{"formula": "Li4OBr2", "sg": "I4/mmm", "xc": "SevenNet-0 (machine-learned potential)", "volume [Å³/atom]": 16}
{"formula": "ScAlN2", "sg": "P4/nmm", "case": "at 4.5 GPa", "xc": "PET-OMAD-S (machine-learned potential)", "volume [Å³/atom]": 10}
{"formula": "SrHOI", "sg": "P6₃mc, #186", "case": "at 1.5 GPa", "xc": "r2SCAN+D4", "volume [Å³/atom]": 22}
{"formula": "SiS₂", "sg": "P2₁/c, #14", "xc": "rVV10", "volume [Å³/atom]": 23, "experimental value": "SiS2 (I-42d): volume 21.34 Å³/atom (diffraction)"}
{"formula": "V₃Nb₅", "sg": "P4/mmm, #123", "xc": "PET-OMat-S (machine-learned potential)", "volume [Å³/atom]": 17}
{"formula": "W₂TaNbC₄", "sg": "Pmmm, #47", "xc": "BEEF-vdW", "volume [Å³/atom]": 11}
{"formula": "KCuTe", "sg": "P6₃/mmc, #194", "xc": "DFT (LDA)", "volume [Å³/atom]": 27, "experimental value": "volume 28.57 Å³/atom (diffraction)"}
{"formula": "Pb₂Cd₂S₃Se", "sg": "R3̄m, #166", "xc": "DFT (r2SCAN)", "volume [Å³/atom]": 24}
{"formula": "TiTe2", "sg": "Fd-3m", "xc": "vdW-DF2", "volume [Å³/atom]": 32, "experimental value": "TiTe2 (P-3m1): volume 26.76 Å³/atom (diffraction)"}
{"formula": "KRbMg₃GeP₄", "sg": "P2, #3", "case": "-1.2% uniaxial strain along [001]", "xc": "DFT-PBEsol", "volume [Å³/atom]": 24}
{"formula": "ZrInSi₂", "sg": "P4/mmm, #123", "xc": "optB88-vdW", "volume [Å³/atom]": 19}
{"formula": "CuAuIn₄", "sg": "P4/mmm, #123", "xc": "DFT (r2SCAN)", "volume [Å³/atom]": 22}
{"formula": "K₂PdClBr₃", "sg": "Amm2, #38", "xc": "SCAN+rVV10", "volume [Å³/atom]": 31}
{"formula": "ZrRu₂Ge", "sg": "Fm3̄m, #225", "xc": "DFT-PBEsol", "volume [Å³/atom]": 15}
{"formula": "Ba₂As₂O₇", "sg": "Imma, #74", "xc": "r2SCAN+D3(BJ)", "volume [Å³/atom]": 13}
{"formula": "monoclinic KO3Cl", "sg": "P21/m", "xc": "DFT-PBEsol", "volume [Å³/atom]": 17, "experimental value": "volume 17.05 Å³/atom (diffraction)"}
{"formula": "Bi₂S₂BrCl", "sg": "Pmm2, #25", "xc": "SCAN+rVV10", "volume [Å³/atom]": 29}
{"formula": "Al₅P₃Sb₂", "sg": "R3m, #160", "case": "-3% biaxial strain in the (10-10) plane", "xc": "DFT-PBEsol", "volume [Å³/atom]": 23}
{"formula": "Li₃H₃I₂ClBr₃", "sg": "Cm, #8", "xc": "DFT (r2SCAN)", "volume [Å³/atom]": 26}
{"formula": "Rh3CuAl2", "sg": "P4/mmm", "xc": "DFT-PBEsol", "volume [Å³/atom]": 13}
{"formula": "CdPbBi2", "sg": "I-42d", "xc": "r2SCAN+SOC", "volume [Å³/atom]": 40}
{"formula": "Pb₅Se₃Te₂", "sg": "C2/m, #12", "xc": "PET-OMAD-S (machine-learned potential)", "volume [Å³/atom]": 30}
{"formula": "Sc₂IrCo", "sg": "Fm3̄m, #225", "xc": "PET-OMat-S (machine-learned potential)", "volume [Å³/atom]": 16}
{"formula": "TiW4", "sg": "R-3m", "xc": "DFT (r2SCAN)", "volume [Å³/atom]": 16}
{"formula": "YScGe2O7", "sg": "C2", "xc": "SevenNet-0+D3(BJ) (machine-learned potential)", "volume [Å³/atom]": 13}
{"formula": "Al₄P₂AsSb", "sg": "Amm2, #38", "xc": "GFN1-xTB (tight binding)", "volume [Å³/atom]": 22}
{"formula": "CoPt₂Al₄", "sg": "R3̄m, #166", "case": "-1.2% biaxial strain in the (0001) plane", "xc": "hybrid DFT (HSE06)", "volume [Å³/atom]": 14}
{"formula": "ScPdAg", "sg": "Fmm2, #42", "xc": "HSEsol", "volume [Å³/atom]": 17}
{"formula": "Sr3Ca3Pt3Ag2Au", "sg": "C2", "case": "-1.2% biaxial strain in the (100) plane", "xc": "hybrid DFT (HSE06)", "volume [Å³/atom]": 26}
{"formula": "Cs2Al2As2S", "sg": "C2/m", "case": "at 6 GPa", "xc": "rMS-RPBEl", "volume [Å³/atom]": 26}
{"formula": "CsKCdO₂", "sg": "C2/m, #12", "xc": "MACE-MPA-0 (machine-learned potential)", "volume [Å³/atom]": 25}
{"formula": "RbTlGe2Cl6", "sg": "R3", "xc": "hybrid DFT (HSE06)", "volume [Å³/atom]": 35}